DFT results

Cu2MoO5 [#12] by r2SCAN+U → formation enthalpy -1.3 eV/atom
KSnAs [#186] by r²SCAN → atomic volume 32 A^3/atom; vs experiment: volume = 31.13 Å³/atom (diffraction)
KCu3S2 [#12], neutral vacancy on the Cu sublattice, under copper-rich conditions by r²SCAN → E_f -0.1 eV
Mg2RhCu3 [#166] by r²SCAN → crystal density 6.56 g/cc, decomposition energy (negative if stable) 14 meV per atom, atomisation energy per atom 3.64 eV/atom, D(EF) 0.41 per eV per atom
Ba3AlAs3 [Cmce] by r²SCAN → net magnetic moment μ 0.0 μB per atom
ZnGaON [#29], start: r²SCAN by G0W0 from r2SCAN → smallest direct energy gap from single-shot GW with r²SCAN orbitals and eigenvalues 3.00 eV, Eg,dir − Eg (G0W0 on r2SCAN) 0.00 eV
CuCd24Be7Se32 [#215] by r2SCAN+rVV10 (remark: the magnetic order is undecided) → maximum atomic magnetic moment μ_max 0.29 μB, Js 0.01 T
CuTi6N4 [Cmcm] by r²SCAN → shear modulus G 135 GPa, elastic modulus 338 GPa
Co20Al3B6 [Fm-3m] by r²SCAN → crystal density 7.82 g/cc, decomposition energy (negative if stable) 34 meV per atom, atomisation energy per atom 5.11 eV/atom, D(EF) 0.86 per eV per atom
Pd2Te [#62] by r²SCAN → shear modulus G 26 GPa, elastic modulus 71 GPa
ZrTi2N [Cmmm] by r²SCAN → incompressibility 148 GPa
Ba2Ga2O5 [#61] by r²SCAN → atomic volume 16 A^3/atom
CsTbS2 [P63/mmc] by rev-vdW-DF2 → crystal density 5.15 g/cc, decomposition energy (negative if stable) -148 meV per atom
Ag2ZnSiTe4(110) [#82] by r²SCAN (remark: on (110), next to Ag, Te and Zn) → final-state energy for H2 dissociation onto adjacent sites (r2SCAN) 0.11 eV
ordered HgSn0.5Si0.5As2 [#82] by r2SCAN+rVV10 → incompressibility 64 GPa
RuBe2Zn [#123] by r²SCAN → formation enthalpy -0.3 eV/atom
Rb16Hg7MnF32 [#123] by r2SCAN0 → formation enthalpy -2.5 eV/atom
HgZn2Te3 [Cc], interstitial O by the study of a defect in DD-RSH-CAM (with r2SCAN+rVV10's lattice and size correction) → defect acceptor ionization energy EA − EV from DD-RSH-CAM 1.26 eV, deepest defect level from the nearest band edge (DD-RSH-CAM) 0.54 eV
β-LiGaO2 by r2SCAN+rVV10 → atomic volume 11 A^3/atom; vs experiment: volume = 10.75 Å³/atom (diffraction)
Sr2Pt10H(110) [#35], slab: large by RPBE → DFT (RPBE) adsorption energy for O* -0.11 eV
In2Ga3P3S3 [#25] by HSE06 → formation enthalpy -0.6 eV/atom
TaWMo [Fmm2] by r²SCAN → shear modulus G 106 GPa, elastic modulus 280 GPa
LaAu4In2 [I4/mmm] by r²SCAN → incompressibility 103 GPa
Zr3Ta2C5 [#166] by r2SCAN+rVV10 → net magnetic moment μ 0.0 μB per atom
Zr3O [R32] by r²SCAN → incompressibility 141 GPa
Pb5TeO8 [#14] by HSE06 → formation enthalpy -1.1 eV/atom
O3-KCrS2 by r2SCAN+rVV10 → formation enthalpy -1.3 eV/atom
SrPd2Tl2(011) [#62] by r²SCAN → surface formation energy 0.7 J/m2
RbCrF4 [P4/mbm] by r2SCAN+U → calculated bandgap 3.2 eV
NdZnGa3 [#107] by r²SCAN → formation enthalpy -0.5 eV/atom
Sc2BC2 [#139] by PBEsol → formation enthalpy -0.6 eV/atom
Mg4Sb2Te(101) [#122] by r2SCAN+rVV10 → surface formation energy 0.6 J/m2